r2SCAN+rVV10 gives BaGa4O7 [C2/c] a volume of 14.8 Å³/atom.

In the lab, K2O (Fm-3m) shows a density of 2.35 g/cm³. vdW-DF-cx predicts that antifluorite K2O has a density of 2.43 g/cm³ and an energy above competing phases of -180 meV/atom.

a constant relaxation time in r2SCAN with spin-orbit coupling gives Br2Pd [Pnnm] (temperature: 600) a Seebeck coefficient without doping at 600 K of -110 μV/K.

DD-r2SCANH with spin-orbit coupling predicts that Be4BrF6I [Cm] has an excess of the least direct gap over the band gap by DD-r2SCANH of 0.00 eV.

r2SCAN+rVV10 gives KLi2F3 [I4/mmm] an energy of formation of -3.11 eV/atom.

hybrid DFT (HSE06) predicts that BCuN2Na2 [P-3m1] has a calculated least direct gap of 2.48 eV and a density of 2.48 g/cm³.

DFT (r2SCAN) predicts that AsAuI4 [C2] has a net moment of 0.00 μB/atom.

G₀W₀@r2SCAN gives B2NaO6Ta [R-3] (gap: G0W0, wavelength: 589, thickness: 500) a calculated band gap by G0W0 to which the spectrum is moved of 6.76 eV.

r2SCAN+rVV10 predicts that PdCl2 [C2/c] has a net moment of 0.00 μB/atom.

DFT (r2SCAN) predicts that FeIrRh4 [P4/mmm] has a density of 13.45 g/cm³, an energy above competing phases of 47 meV/atom, a cohesive energy of 5.64 eV/atom and a states at Fermi level of 0.98 per eV per atom.

DFT-PBEsol gives LiMoO3 [R3c] a density of 4.90 g/cm³ and a states at Fermi level of 0.28 per eV per atom.

DFT (r2SCAN) gives ordered Rb1.25Na1.75LuF6 [P1] a static permittivity of 8.1.

DFT (r2SCAN) predicts that Ba3Mg [Pm-3m] has a volume of 51.0 Å³/atom.

r2SCAN+rVV10 gives F5KLuNa [P-1] a density of 4.72 g/cm³, an energy above competing phases of 48 meV/atom and a cohesive energy of 5.10 eV/atom.

DFT (r2SCAN) predicts that IO3Tl [R3m] has a net moment of 0.00 μB/atom.

DFT (r2SCAN) predicts that In2SnYb [P4/mmm] has a density of 8.69 g/cm³, an energy above competing phases of -4 meV/atom, a cohesive energy of 2.99 eV/atom and a states at Fermi level of 0.60 per eV per atom.

DFT (r2SCAN) gives Li2In3Al [Pmma] a net moment of 0.00 μB/atom.

DFT (r2SCAN) predicts that B2C2Ca [I4/mcm] has a net moment of 0.00 μB/atom.

DFT-PBEsol predicts that Cd4PdSr5 [P4/m] has a volume of 29.8 Å³/atom.

HSE06 with spin-orbit coupling gives Br5Cd3I [Pmn21] a band gap with spin-orbit coupling in HSE06 of 2.53 eV, a spin splitting at the valence edge in HSE06 of 98 meV, a Rashba coefficient of the valence edge in HSE06 of 1.12 eV Å, a share of the valence edge's spins on one axis in HSE06 of 100 %, an overall share of the valence edge's spins on one axis in HSE06 of 100 % and a spin splitting at the conduction edge in HSE06 of 1 meV.

DFT (r2SCAN) predicts that AgNbO3 [Pmc21] has an electronic permittivity by r2SCAN of 6.03.

DFT (r2SCAN) gives Al2LaSi2 [P-3m1] a volume of 21.8 Å³/atom.

DFT-PBE gives BiCa2H4Mg [P4/mmm] a density of 4.20 g/cm³, an energy above competing phases of 37 meV/atom, a cohesive energy of 2.57 eV/atom and a states at Fermi level of 0.10 per eV per atom.

DFT (r2SCAN) predicts that YRhGeH [P-6m2] has a density of 7.36 g/cm³, a cohesive energy of 4.77 eV/atom and a states at Fermi level of 0.453 per eV per atom.

hybrid DFT (HSE06) gives Bi2NbSbO8 [C2] a calculated band gap of 3.43 eV.

r2SCAN, of the electrons alone, at long wavelengths gives Al2N3Sc [Cmc21] a refractive index of 2.241 and a birefringence of 0.061.

As measured, As2Zn (P21/c) has a band gap of 1.05 eV (monoclinic, exciton optical spectroscopy). hybrid DFT (HSE06) predicts that monoclinic As2Zn has a calculated least direct gap of 0.94 eV.

DFT (r2SCAN) gives MgNa2Pt3 [R-3m] a volume of 18.1 Å³/atom.

the Bethe-Salpeter equation (on r2SCAN's bands) predicts that K2TlCl3 [Cmmm] has a binding energy of the lowest singlet exciton by the Bethe-Salpeter equation of 0.571 eV, a height of the first bright exciton above the lowest singlet of 0.000 meV, a total oscillator strength of the first bright exciton of 0.61 per nm³, a best-polarised oscillator strength of the first bright exciton of 1.8 per nm³ and a height of the lowest singlet exciton above the lowest triplet of 219.5 meV.

r2SCAN with spin-orbit coupling gives cotunnite-type PbBr2 [Pnma] a spin splitting at the valence edge in r2SCAN of 0.000 meV, a Rashba coefficient of the valence edge in r2SCAN of 0.00 eV Å, a spin splitting at the conduction edge in r2SCAN of 0.000 meV, a Rashba coefficient of the conduction edge in r2SCAN of 0.00 eV Å and a valley splitting of the valence edge in r2SCAN of 0.000 meV.

r2SCAN+rVV10 predicts that GeMg2N2Na [P21/m] has a spin polarisation of the current, negative for the minority spin of 0.0 %, a Fermi velocity of 8.06 10⁵ m/s, a lowest plasma frequency of any direction of 0.35 eV, a resistivity times mean free path of 47.0 10⁻¹⁶ Ω m², a resistivity times mean free path, along the best axis of 16.2 10⁻¹⁶ Ω m² and a highest plasma frequency of any direction of 5.10 eV.

DFT (r2SCAN) predicts that HfPd5 [P-62m] has a volume of 15.6 Å³/atom.